DFT results

Within PET-OMat-S (machine-learned potential), ZnSnTe2 (R-3m) (2 + 2 superlattice) is found to have a mean atomic volume of 28.1 Å³/atom.
As measured, RuO2 (P42/mnm) has a volume of 10.46 Å³/atom (diffraction). RuO2 (Pa-3) was studied in SevenNet-l3i5 (machine-learned potential), where its mean atomic volume equals 9.8 Å³/atom.
Pb5SnS6 (P4/mmm) was studied in PET-MAD-S 1.6 (machine-learned potential), where its mean atomic volume equals 26.5 Å³/atom.
Within GGA-PBEsol, KDyO2 (R-3m) is found to have a mean atomic volume of 15.8 Å³/atom.